Computed values

Nb2IrPt5 [I4/mmm]
functional: DFT-PBEsol
lowest optical phonon at the zone centre (negative if imaginary): 69.98 cm⁻¹

Ir4NbV3 [I4/mmm, no. 139]
functional: DFT-PBEsol
lowest optical phonon at the zone centre (negative if imaginary): 78.04 cm⁻¹

Ti4VMo3C4 [R3m, no. 160]
functional: PET-MAD-S 1.6 (machine-learned potential)
volume: 12.4 Å³/atom

Cs2MoF5 [P4/mmm, no. 123]
functional: DFT-r2SCAN
remark: not the ground state; without LO-TO splitting
highest zone-center phonon: 503 cm-1

Lu6NbO12 [R-3, no. 148]
functional: HISS
theoretical band gap: 0.00 eV

RuPt5 [Cmmm]
functional: DFT-PBEsol
remark: without LO-TO splitting
highest zone-center phonon: 201 cm-1

PtPdSi [P4/nmm, no. 129]
functional: vdW-DF-cx
remark: doubtful: it includes the strain energy of another functional's geometry
formation energy: -0.60 eV/atom

Hf2CuSn [P4/mmm, no. 123]
functional: optPBE-vdW
lowest optical phonon at the zone centre (negative if imaginary): 89.33 cm⁻¹

Hf2SnGeO8 [Cmmm, no. 65]
functional: DFT (LDA)
volume: 11.5 Å³/atom

BaTiNb2O8 [P-3m1], +3% uniaxial strain along [11-20], other dimensions held
functional: DFT-r2SCAN
remark: without LO-TO splitting
highest zone-center phonon: 932 cm-1

Mg3ZnSn2O8 [R-3m, no. 166]
functional: DFT-PBEsol
formation energy: -2.10 eV/atom

Be4CdTe5 [I-4m2, no. 119], under uniaxial strain of +1.6% in the [001] direction
functional: DFT-HSE06
lattice constant a: 4.055 Å
lattice constant c: 30.11 Å
density: 5.276 g/cm³
mean distance to the nearest neighbour: 2.493 Å
shortest distance from Be to its first shell of neighbours: 2.451 Å
longest distance from Be to its first shell of neighbours: 2.470 Å

Co4Ga3Ge [P4/mmm, no. 123], under uniaxial strain of +1% in the [110] direction
functional: DFT-r2SCAN
remark: without LO-TO splitting
highest zone-center phonon: 250 cm-1

ScInS2 [R3m, no. 160]
functional: DFT-HSE06
theoretical band gap: 0.88 eV

FeCo2Pb [Fm-3m, no. 225]
functional: r2SCAN+rVV10
density of states within about 0.2 eV of the Fermi level: 0.161 states/eV per atom
mean Fermi velocity: 9.889 10⁵ m/s
spin polarisation near the Fermi level: 86.65 %
largest spin moment on one atom: 3.198 μB

TlCaRhI6 [P312, no. 149]
functional: DFT-PBEsol
electron effective mass: 0.71 m_e

TiFe2Ga [Fm-3m]
functional: DFT-PBEsol
lattice constant a: 5.752 Å
density: 8.004 g/cm³
mean distance to the nearest neighbour: 2.490 Å
mean distance from Ga to its 8 nearest neighbours: 2.491 Å
measured: a = 5.854 Å (diffraction)

V6PtCd [Pm-3, no. 200], at the lattice parameters of V6PtIn
functional: DFT-PBEsol
remark: doubtful
electron-phonon coupling constant λ: 0.764
electrons' mean free path at 300 K: 1.292 nm

Na2Al2P2S [C2/m, no. 12]
functional: DFT-PBEsol
remark: without LO-TO splitting
highest zone-center phonon: 444 cm-1

AuPdCuSn [I-4m2]
functional: DFT (LDA)
formation energy: -0.21 eV/atom

Nb2VMn [Fm-3m, no. 225]
functional: DFT-HSE06
remark: doubtful: a missing or small moment may come from starting with too little spin, or none
formation energy: 0.38 eV/atom

Cs2AsNO6 [Pmm2, no. 25]
functional: DD-RSH-CAM
theoretical band gap: 7.85 eV

CuIn2SbSe2 [I-4m2]
functional: PBEsol+SOC
theoretical band gap: 0.00 eV

Ga3AlPAs3 [Pmm2, no. 25], (001)-plane biaxial strain: -3%
functional: DFT-PBEsol
theoretical smallest direct gap: 1.066 eV

Cd4BeSe2Te3 [Imm2, no. 44]
functional: DFT-PBEsol
elastic Debye temperature: 189.3 K
hole mass (harmonic mean over directions): 0.191 m_e

BaAuIn3 [I4mm]
functional: PET-OMat-S (machine-learned potential)
lowest optical phonon at the zone centre (negative if imaginary): 30.88 cm⁻¹

Cu2BrI [P42cm, no. 101]
functional: r2SCAN+D3(BJ)
lowest optical phonon at the zone centre (negative if imaginary): -42.95 cm⁻¹

RbTcF6 [Fm-3m], +3% biaxial strain in the (110) plane, other dimensions held
functional: BEEF-vdW
remark: doubtful: the average over energy may be far from the value at the Fermi level itself, and can even change the other way
density of states within about 0.2 eV of the Fermi level: 2.082 states/eV per atom

In4LaY [F-43m, no. 216]
functional: HSEsol
lowest optical phonon at the zone centre (negative if imaginary): 42.90 cm⁻¹

FrLiCuPo2 [I-4m2, no. 119]
functional: DFT-HSE06
density of states within about 0.2 eV of the Fermi level: 0.336 states/eV per atom
elastic constant C11: 20.86 GPa
elastic constant C12: 23.76 GPa
elastic constant C13: 15.16 GPa
elastic constant C33: 31.64 GPa
elastic constant C44: 14.74 GPa

MgZnSe2 [I-42d, no. 122]
functional: MS2
hole mass (harmonic mean over directions): 0.419 m_e

Au2SiSe3 [Cc, no. 9]
functional: DFT-PBEsol
remark: without LO-TO splitting
highest zone-center phonon: 432 cm-1